{"formula": "wurtzite boron nitride", "case": "-1.2% biaxial strain in the (0001) plane", "xc": "revPBE+D3", "remark": "without LO-TO splitting", "highest zone-center phonon frequency [cm⁻¹]": 1137, "experiment": "unstrained BN (hexagonal, AA' stacking, P63/mmc): highest zone-centre phonon = 1366 cm⁻¹ (Raman spectroscopy)"}